We ran PBE on a 2D sheet of La2OSe2 and found that its calculated direct band gap is 0.314 eV.
When ZrTi3Si8 (Amm2) (-0.8% uniaxial strain along [010]) is calculated with PET-MAD-S 1.6 (machine-learned potential), the atomic volume is 14.8 Å³/atom.
We ran PET-OMat-S (machine-learned potential) on rutile iridium oxide (-1% uniaxial strain along [110]) and found that its atomic volume is 10.9 Å³/atom. In the lab, unstrained IrO2 (P42/mnm) shows a volume of 10.68 Å³/atom (diffraction).
We ran PBEsol on Ni3Cu3Sn2 (No. 25) (+1% uniaxial strain along [001], other dimensions held) and found that its average nearest-neighbor distance is 2.577 Å, its shortest center-to-vertex distance in the Ni coordination polyhedron is 2.542 Å and its longest Ni–neighbour distance in the first coordination sphere is 2.806 Å.
We ran MACE-MPA-0 (machine-learned potential) on TiIr3Al8 (Cmmm) (remark: without LO-TO splitting) and found that its highest phonon wavenumber at q = 0 (without LO–TO splitting) is 399 cm⁻¹.
When Y2FeAlO6 (No. 123) is calculated with PBE (remark: doubtful), the maximum atom-resolved spin moment is 2.018 μ_B.
We ran Stillinger-Weber (force field) on Zn2SeTe (No. 3) (remark: doubtful: it relaxed to a cell whose proportions differ from the given one's by over 8%; without LO-TO splitting) and found that its highest phonon wavenumber at q = 0 (without LO–TO splitting) is 293 cm⁻¹.
We ran PBEsol on NaLiHg (No. 187) (on the lattice of NaAuHg) and found that its electronic density of states near the Fermi level (within about 0.2 eV) is 0.485 states/eV per atom and its mean Fermi speed is 7.077 10⁵ m/s.